{"formula": "VTi2HfO8", "sg": "Pm, monoclinic", "case": "tungsten dopant on a titanium site (site 2 of 2), 1 in every 4 substituted", "xc": "HSE06 hybrid DFT", "computed maximum bandgap in the neighbourhood of the Fermi energy [eV]": 2.146, "computed energy of the lowest unoccupied state relative to the highest occupied state [eV]": 0.258, "largest atomic spin magnetic moment [μ_B]": 1.392}
{"formula": "Bi2SnGeO7", "sg": "Imma", "xc": "SevenNet-l3i5+D3(BJ) (machine-learned potential)", "bulk modulus K [GPa]": 180}
{"formula": "MoSeTe", "sg": "Pm", "case": "sheet, 1 layer", "xc": "DFT-LDA", "cleavage energy Ecl [J/m²]": 0.35}
{"formula": "HfO2", "sg": "Pca21", "case": "(100) surface, 7.8 Å film", "xc": "DFT (PBEsol)", "average nearest-neighbour interatomic distance [Å]": 2.000, "slab thickness d between the centres of the outermost atoms [Å]": 7.311, "shortest interatomic contact [Å]": 1.969}
{"formula": "SnCuO2", "sg": "P4mm, tetragonal", "case": "indium dopant on a copper site, 1 in every 8 substituted", "xc": "PBE+D3(BJ)", "DOS within ~0.4 eV of EF [states/eV per atom]": 0.277}
{"formula": "MoN", "sg": "P63/mmc", "xc": "DFT-LDA", "length of lattice vector a [Å]": 2.818, "unit cell dimension c [Å]": 11.23}
{"formula": "ScZnAlO4", "sg": "R3m", "case": "Si substituting for Al, 1 in 4", "xc": "DFT (PBE)", "remark": "doubtful: it includes the strain energy of another functional's geometry", "substitutional energy [eV]": 3.36}
{"formula": "Al3GaAs3Sb", "sg": "Pm", "xc": "r2SCAN meta-GGA", "remark": "doubtful", "electron effective mass [m_e]": 0.18}
{"formula": "ordered Al1.5Ga1.5As2Bi", "sg": "Cm, monoclinic", "case": "neutral gallium on the arsenic site (site 2 of 2), 48-atom supercell", "xc": "r2SCAN+rVV10", "remark": "doubtful", "net μ_spin per cell [μ_B]": 0.250, "largest atomic spin magnetic moment [μ_B]": 0.025}
{"formula": "4H-PbI2", "case": "2D form, 2 layers thick", "xc": "r2SCAN+rVV10", "computed bandgap [eV]": 2.83, "measured": "PbI2 (P63mc): optical gap 2.58 eV (nanostructure, 3 layers, 3 nm, 4 K, exciton photoluminescence peak wavelength)"}
{"formula": "Ru2ThGe2(100)", "sg": "I4/mmm, tetragonal", "case": "film thickness 8.5 Å", "xc": "r2SCAN meta-GGA", "average nearest-neighbour interatomic distance [Å]": 2.547, "slab thickness d between the centres of the outermost atoms [Å]": 6.735, "shortest interatomic contact [Å]": 2.377}
{"formula": "ordered Ga0.8Al0.2As(100)", "sg": "I-4, tetragonal", "case": "film thickness 13.5 Å", "xc": "PBE+D4", "VBM depth below vacuum [eV]": 4.91}